Computed values

We ran PBEsol on Y₂ScInN₄ [C2/m] and found that its polycrystalline shear modulus in the Voigt-Reuss-Hill approximation is 108.9 GPa, its modulus of elasticity (Hill average) is 271.6 GPa, its ν (Hill average) is 0.247, its longitudinal wave speed c_L in a polycrystal is 7.208 km s⁻¹ and its transverse sound velocity v_t of the polycrystalline aggregate is 4.175 km s⁻¹.
When BaSrLaBiO₆ [Cm] (lattice parameters set to BaSrLaTaO₆ values) is calculated with evGW0@r2SCAN, the calculated lowest direct bandgap is 4.722 eV and the median photon energy of the optical transitions is 10.38 eV.
When LaAg₂BiO₂Se₂ [P4mm] is calculated with r2SCAN, the cell length a is 4.066 angstrom, the c is 9.489 angstrom, the theoretical density is 7.977 g/cm³ and the average nearest-neighbour interatomic distance is 2.555 angstrom.
We ran HSE06@PBE on scheelite CaWO₄ and found that its calculated lowest direct bandgap is 5.907 eV.
When Ti₂Ag₅ [I4/mmm] is calculated with PBEsol (remark: without LO-TO splitting), the highest phonon wavenumber at q = 0 (without LO–TO splitting) is 301 cm-1.
When CaPt₆B₂ [P6/mmm] (3 GPa) is calculated with r2SCAN+SOC, the DOS within ~0.2 eV of E_F is 0.288 states/eV per atom.
We ran r2SCAN on Zn₃Ge [Immm] and found that its formation energy is 0.2 eV/atom.
As measured, ScCo2 (Fd-3m) has a band gap of 0 eV (MgCu2 type, a metal, no gap). When ScCo₂ [Fd3̄m] is calculated with HSE06 (remark: doubtful: the cell isn't fully relaxed), the calculated band gap E_g is 0.0 eV.
We ran N12 on SrCaMgH₆ [P3m1] and found that its m_e* is 0.46 m_0.
We ran PBEsol on PtCo₅Al₆ [Cmmm] (remark: without LO-TO splitting) and found that its highest phonon wavenumber at q = 0 (without LO–TO splitting) is 406 cm-1.
When LuS₂ [C2/m] is calculated with PBEsol, the bulk modulus K is 80 GPa.
When Sr₄MgSe₅ [I4/mmm] is calculated with HSE06, the calculated lowest direct bandgap is 2.892 eV.
Experiment gives Hf5Ga3 (P63/mcm) a volume of 19.48 Å³/atom (diffraction). When Hf₅Ga₃ [P4/mmm] is calculated with r2SCAN, the atomic volume is 19 Å³/atom.
We ran r2SCAN on V₃Sb₂ [R3̄m] and found that its atomic volume is 18 Å³/atom.
When K₂CdTiO₄ [I4̄] (+3.38% [001]/[110] shear strain) is calculated with GW (G0W0@r2SCAN), the calculated band gap E_g is 4.7 eV.
We ran PBEsol on Mn2Au5Si [Pbam] and found that its DOS within ~0.4 eV of E_F is 0.522 states/eV per atom, its spin polarization around the Fermi energy is -40.03 % and its largest local spin magnetic moment μ_spin is 3.916 μB.
When CoW [Pm3̄m] is calculated with PBEsol+DMFT (remark: not the ground state), the maximum PM-phase persistent d-shell moment is 0.702 μB, the max. instantaneous d moment is 1.558 μB and the mass enhancement m*/m is 1.718.
We ran M05 on Cs₂UO₂Cl₄ [C2/m] (+4.5% equibiaxial strain in (010), other strain components zero) and found that its calculated lowest direct bandgap is 5.061 eV.
When MgMnCoPt [F4̄3m] is calculated with PBEsol, the cell length a is 5.974 angstrom, the theoretical density is 10.38 g/cm³ and the average nearest-neighbour interatomic distance is 2.587 angstrom.
When LaSH [P-6m2] is calculated with PBEsol, the theoretical density is 5.412 g/cm³, the average nearest-neighbour interatomic distance is 2.525 angstrom, the cell length a is 3.963 angstrom, the c is 3.880 angstrom and the mean La-site bond distance (CN = 3) is 2.288 angstrom.
When CaAu₂Sn₇ [I4/mmm] (uniaxial strain ∥ [001]: +2.25%) is calculated with MS0, the DOS within ~0.2 eV of E_F is 0.398 states/eV per atom.
Experiment gives SrCl2 (Fm-3m) a formation enthalpy of -828.4 kJ/mol (298 K). We ran PET-OMAD-S+D3(BJ) (machine-learned potential) on SrCl₂ [P3̄m1] and found that its formation energy is -2.6 eV/atom.
When Ca₂RhZnO₆ [C2/m] is calculated with LDA, the DOS within ~0.2 eV of E_F is 0.613 states/eV per atom, the spin polarization around the Fermi energy is -2.47 % and the largest local spin magnetic moment μ_spin is 0.779 μB.
Experiment gives unstrained Sr3GeO (Pnma) a volume of 25.73 Å³/atom (diffraction). We ran r2SCAN on inverse perovskite Sr₃GeO [Pnma] (biaxially strained by +0.75% in the (001) plane) and found that its atomic volume is 26 Å³/atom.